Simulation summary

compound	symmetry	system	theory	remark	result	measured
W2MoSi6(001) slab	Immm, no. 71	t_film = 19.4 Å	PBE	-	electronic density of states near the Fermi level (within about 0.2 eV) 0.344 states/eV per atom	-
α-titanium(0001) slab	P6_3/mmc, no. 194	t_film = 13.8 Å	PW91	-	electronic density of states near the Fermi level (within about 0.2 eV) 1.438 states/eV per atom	-
W3Mo2(010) slab	Fmmm, no. 69	t_film = 4.4 Å	PBEsol	-	electronic density of states near the Fermi level (within about 0.2 eV) 1.058 states/eV per atom	-
EuGe2-type calcium disilicide	-	-	PBE	-	electronic density of states near the Fermi level (within about 0.2 eV) 0.161 states/eV per atom; avg. Fermi velocity v_F 6.424 10⁵ m/s	-
SbGa2P2As(100) slab	Imm2, no. 44	t_film = 7.8 Å	PBE	doubtful	electronic density of states near the Fermi level (within about 0.2 eV) 0.142 states/eV per atom	-
Ti2HfCN2(10-10) slab	P-3m1, no. 164	t_film = 5.4 Å	r2SCAN	-	electronic density of states near the Fermi level (within about 0.2 eV) 0.464 states/eV per atom	-
CuGaSTe	Pm, no. 6	freestanding sheet, N = 2 layers	r2SCAN+D3(BJ)	-	electronic density of states near the Fermi level (within about 0.2 eV) 0.446 states/eV per atom	-
D019 Fe3Ga	-	-	PBEsol	-	electronic density of states near the Fermi level (within about 0.2 eV) 0.699 states/eV per atom; spin polarization ratio near the Fermi energy 3.55 %; largest atomic spin magnetic moment 2.137 μB	Fe3Ga (Fm-3m): ordered moment 2.5 μB (for Fe)
hafnium ditelluride	P-3m1, no. 164	freestanding sheet, number of layers: 1	LDA	-	electronic density of states near the Fermi level (within about 0.2 eV) 0.316 states/eV per atom	-
hafnium nitride(10-10) slab	P6_3/mmc, no. 194	t_film = 10.9 Å	MS2	-	electronic density of states near the Fermi level (within about 0.2 eV) 0.376 states/eV per atom	-
Fe2SeTe	P4/nmm	-	PBE+D3(BJ)	-	electronic density of states near the Fermi level (within about 0.2 eV) 0.688 states/eV per atom; spin polarization ratio near the Fermi energy 23.03 %; largest atomic spin magnetic moment 1.845 μB	-
damiaoite (PtIn2)	-	(111) surface plane, t_film = 14.9 Å	revPBE	-	electronic density of states near the Fermi level (within about 0.2 eV) 0.467 states/eV per atom	-
ScMnNi2P2(010) slab	Pmc2_1, no. 26	t_film = 6.9 Å	PBEsol	-	electronic density of states near the Fermi level (within about 0.2 eV) 0.647 states/eV per atom; spin polarization ratio near the Fermi energy -15.14 %; largest atomic spin magnetic moment 2.743 μB	-
Ta6Mo	C2/m	(001) surface, 14.5 Å film	r2SCAN	-	electronic density of states near the Fermi level (within about 0.2 eV) 1.000 states/eV per atom	-
CuAl3(111) slab	Pm-3m, no. 221	t_film = 6.7 Å	r2SCAN	doubtful	electronic density of states near the Fermi level (within about 0.2 eV) 0.374 states/eV per atom	-
barium pernitride(010) slab	C2/c, no. 15	t_film = 6.5 Å	optB88-vdW	-	electronic density of states near the Fermi level (within about 0.2 eV) 0.607 states/eV per atom	-